BN [Pm] was studied in DFT-HSE06, where its volume equals 11 Å³ per atom. In the lab, BN (F-43m) shows a volume of 5.91 Å³/atom (diffraction).

Within DFT-r2SCAN, the (100) Be5O5H surface [Cm] is found to have a surface energy of 0.8 J/m².

BeNd2O4 [P21/c] was studied in DFT-r2SCAN, where its bulk modulus equals 140 GPa.

Be3Cu12Si4 [I-43d] was studied in r²SCAN, from the Fermi surface, where its mean plasma frequency equals 3.77 eV.

Cr5Ho13Sb6O42 [P-1] was studied in r²SCAN+U, where its bulk modulus equals 188 GPa.

Within DFT-HSE06, USr2BaO6 [Pc] is found to have a volume of 17 Å³ per atom.

Hf2CN [R-3m] (spin-orbit: if heavy) was studied in the Boltzmann equation for a metal (on r²SCAN's electron-phonon coupling, with PBEsol's spin-orbit correction), where its phonon-limited resistivity at 300 K equals 11.19 μΩ cm, its phonon-limited resistivity at 300 K along the best direction in r2SCAN, with any correction for spin-orbit coupling equals 10.85 μΩ cm, its ratio of the highest to the lowest resistivity by direction in r2SCAN, with any correction for spin-orbit coupling equals 1.10, its mean free path of electrons at 300 K in r2SCAN, with any correction for spin-orbit coupling equals 9.7 nm, its Drude lifetime of the electrons at 300 K in r2SCAN, with any correction for spin-orbit coupling equals 9.1 fs and its resistivity at 300 K of a square wire 8 nm wide in r2SCAN, with any correction for spin-orbit coupling equals 24.8 μΩ cm.

Within DFT-r2SCAN, Ti3HfB4C2 [R3m] is found to have a resistivity at 300 K of 7 μΩ cm.

Nb2Ti3Cu2O12 [P-1] was studied in DFT-HSE06, where its formation energy equals -2.6 eV per atom.

Within DFT-r2SCAN, YMg3Hf12C4N12 [R-3m] is found to have a contrast of the reflectance between polarisations at 555 nm of 0 points.

Al2BeSe4 [Fd-3m] was studied in DFT-PBEsol, where its density equals 4.66 g/cm³ and its energy above competing phases equals 27 meV/atom.

BiCaNaRb2Se [P4/nmm] was studied in DFT-HSE06, where its computed band gap equals 1.7 eV.